[GGA-PBEsol] Fe₂CoAu (P4/mmm, No. 123): net spin moment = 1.83 μ_B/atom
[GGA-PBE] DyPtBi (F4̄3m, No. 216): net spin moment = 1.68 μ_B/atom
[r²SCAN+rVV10] Mo₃CrN₄ (C2/m, No. 12), +1.5% [0001] uniaxial strain: net spin moment = 0.00 μ_B/atom
[GGA-PBEsol] Fe₃CoPd₈ (P2/m, No. 10): net spin moment = 1.17 μ_B/atom
[HSEsol] ZnMn₂Te₃ (P3̄m1, No. 164): net spin moment = 0.00 μ_B/atom
[GGA-PBEsol] Fe₅Ni (Cmmm, No. 65), under uniaxial strain of +1% in the [100] direction, other dimensions fixed: net spin moment = 1.94 μ_B/atom
[GGA-PBEsol] cubic perovskite BaRuO3 (Pm-3m), +1.5% shear strain between [110] and [001]: net spin moment = 0.25 μ_B/atom [measured: unstrained BaRuO3 (3C cubic perovskite, Pm-3m): saturation moment per atom 0.16 μB]
[DFT-LDA] Fe2P-type MnFeP: net spin moment = 1.36 μ_B/atom
[r2SCAN meta-GGA] PtNiCu₃ (R3m, No. 160): net spin moment = 0.15 μ_B/atom
[SCAN] MnFeNi₆ (P4/mmm, No. 123): net spin moment = 1.38 μ_B/atom
[LAK] MnFePd₃Ni₃ (Pmm2, No. 25): net spin moment = 1.30 μ_B/atom
[DFT-LDA] Ti2Pb3C3Sn2 (R3m) (remark: doubtful): net spin moment = 0.13 μ_B/atom
[GGA-PBEsol] La₂RuCuSb₄ (P4̄m2, No. 115), under biaxial strain of -1% in the (100) plane: net spin moment = 0.00 μ_B/atom
[PBE+U] FeTl2V2O8 (P4bm): net spin moment = 0.31 μ_B/atom
[LAK] Mn₂FePt₃ (Cmmm, No. 65): net spin moment = 2.00 μ_B/atom
[DFT-LDA] RuRhCo2 (P3m1), +0.75% biaxial strain in the (0001) plane: net spin moment = 0.67 μ_B/atom
[r2SCAN meta-GGA] Cs₂Mn₂Sb₂O₇ (Imm2, No. 44): net spin moment = 0.61 μ_B/atom
[LDA+U] scacchite (manganese(II) chloride) (R3̄m, No. 166) (remark: not the ground state): net spin moment = 1.67 μ_B/atom
[PBE+U] LiMnSi2O6 (C2/c): net spin moment = 0.40 μ_B/atom
[GGA-PBE] Cs2VP2 (Ibam): net spin moment = 0.20 μ_B/atom
[revTPSS] MnFe2Pt (Pmm2): net spin moment = 2.36 μ_B/atom
[GGA-PBE] Sc₂BiFeO₆ (Cm, No. 8), under biaxial strain of +1% in the (001) plane: net spin moment = 0.50 μ_B/atom
[GGA-PBEsol] TiCoCuAl (Pmmm), on the lattice of TiCoPtAl: net spin moment = 0.00 μ_B/atom
[GGA-PBEsol] Cr₃SiO₈ (Pmmm, No. 47): net spin moment = 0.50 μ_B/atom